First-principles data

1. monoclinic MgHf2Ti3N6 in C2/m, #12: DFT (r2SCAN) free-carrier plasma frequency 3.93 eV, rms band velocity at the Fermi level 4.67 ×10⁵ m/s, ρλ 16.2 ×10⁻¹⁶ Ω m², minimum plasma frequency 3.36 eV, maximum plasma frequency 4.76 eV, best-axis ρλ 11.9 ×10⁻¹⁶ Ω m²
2. monoclinic Fe2PdCl8 in C2/m, #12: hybrid DFT (HSE06) computed electronic band gap 2.87 eV
3. orthorhombic CsHoBeS3 in Cmcm, #63: r2SCAN+rVV10 Be–S nearest-neighbor distance 2.08 Å, Ho–S nearest-neighbor distance 2.67 Å, Cs–S nearest-neighbor distance 3.51 Å
4. monoclinic Tl2Sn3Te4 in C2/m, #12: r2SCAN+rVV10 ΔHf -0.26 eV atom⁻¹
5. Au4In3Ge in Pmm2: DFT (r2SCAN) average partial charge on gold by Bader partitioning -0.69 e, average partial charge on indium by Bader partitioning 0.78 e, average partial charge on germanium by Bader partitioning 0.43 e
6. Ca2AsP in P-6m2: r2SCAN+rVV10 average partial charge on calcium by Bader partitioning 1.42 e, average partial charge on arsenic by Bader partitioning -1.42 e, average partial charge on phosphorus by Bader partitioning -1.42 e
7. monoclinic Sr2AgPtO6 in P2_1/c, #14: DFT (r2SCAN) worst-axis ρ0λ 70.0 ×10⁻¹⁶ Ω m², degree of transport spin polarisation -100 %
8. tetragonal ordered Hf2Sn0.5Ge0.5 in P4/mcc, #124: DFT (r2SCAN) ΔHf -0.52 eV atom⁻¹
9. monoclinic Tl2PaTe3 in C2/m, #12: r2SCAN+rVV10 computed Eg^dir 0.85 eV
10. tetragonal Y2RuIr3Si4 in P-4m2, #115: DFT (r2SCAN) K0 188 GPa
11. orthorhombic Cu2ZrF8 in I222, #23: DFT (r2SCAN) stiffness matrix element C44 39.3 GPa, stiffness matrix element C55 37.1 GPa, stiffness matrix element C66 26.7 GPa
12. orthorhombic LiCrCl4 in Imma, #74: r2SCAN+U shifted to the HSE06 gap static refractive index n(0) 1.86, high-frequency dielectric constant ε∞ 3.45, index of refraction at 589 nm 1.90, double refraction at long wavelengths 0.092, optical birefringence at 589 nm 0.106, Abbe coefficient 24
13. triclinic C16H18N2 in P-1, #2: r2SCAN+rVV10 volume per atom 8.4 A^3/atom [measured: volume = 9.22 Å³/atom (300 K, diffraction)]
14. monoclinic Sr2Pt2Si in C2/c, #15: DFT (r2SCAN) bare conduction-electron plasma energy Ep 2.84 eV, smallest principal Drude plasma energy ħω_p 1.53 eV, lowest plasmon energy 12.31 eV, percentage of solar radiation absorbed by an opaque slab 48 %, luminous transmittance of a 10 nm thick film 32 %, hyperbolic window width 0.10 eV
15. tetragonal LaMg4Sn2 in P4_2/mnm, #136: DFT (r2SCAN) volume per atom 25.4 A^3/atom
16. monoclinic C5H5AgO4 in C2/c, #15: r2SCAN+rVV10 hole effective mass along b 0.99 m0
17. monoclinic potassium hexachlorotellurate in P2_1/c, #14: r2SCAN+rVV10 electron effective mass m* 1.00 m0
18. K2NiF4-type dicalcium silicate: DFT (r2SCAN) B/G 1.54, longitudinal speed of sound 9.12 km/s, transverse sound velocity 5.38 km/s, average elastic wave velocity vm 5.96 km/s, ΘD 809 K, κph,min 2.3 W/m-K
19. Mg14MnBi in P-6m2: DFT (r2SCAN) DOS at the Fermi level (SOC included) 0.42 per eV per atom
20. monoclinic ScNi2B2 in C2/c, #15: DFT (r2SCAN) bare conduction-electron plasma energy Ep 3.37 eV, smallest principal Drude plasma energy ħω_p 2.73 eV, lowest plasmon energy 9.82 eV, percentage of solar radiation absorbed by an opaque slab 46 %, luminous transmittance of a 10 nm thick film 29 %, hyperbolic window width 0.00 eV
21. monoclinic Ba2AgCo3F12 in C2/m, #12: r2SCAN+U E_VBM − E_VBM(opposite spin) 0.02 eV, fully spin-polarised energy range at the bottom of the conduction band 2.78 eV
22. tetragonal SrAu6Ge2 in P4/mmm, #123: DFT (r2SCAN) K0 96 GPa
23. trigonal CoTiWO6 in P-31c, #163: r2SCAN+U electric field gradient (EFG) Vzz at cobalt nuclei 8.17 ×10²¹ V/m², quadrupole asymmetry parameter for cobalt 0.00, absolute value of eQV_zz/h at the cobalt nucleus 83.0 MHz, highest nuclear quadrupole resonance frequency of cobalt 17.8 MHz, electric field gradient (EFG) Vzz at titanium nuclei 1.31 ×10²¹ V/m², quadrupole asymmetry parameter for titanium 0.00
24. cubic BaAu4Sn12 in Im-3, #204: DFT (r2SCAN) color coordinate L* 85, a* (CIELAB colour) 0.00, CIELAB b* (+ yellow, − blue) 2, C* (CIELAB color) 2